First-principles data

Crystal  Symmetry  System  experimental value  Functional  Volume per atom [Å3/atom]
tetragonal tin selenide SnSe2  I-42d  -  SnSe2 (P-3m1): volume = 25.74 Å³/atom (diffraction)  DFT (r2SCAN)  32.5
CaWO4  I41/a  +1.5% biaxial strain in the (001) plane  unstrained CaWO4 (I41/a): volume = 13.02 Å³/atom (298 K, diffraction)  DFT (PBEsol)  13.0
orthorhombic MgCd5S4Se2  Pmm2  -  -  WC  25.7
tetragonal In3AgSb2Te2  P-4m2  +1% equibiaxial strain in (001)  -  GAM  38.5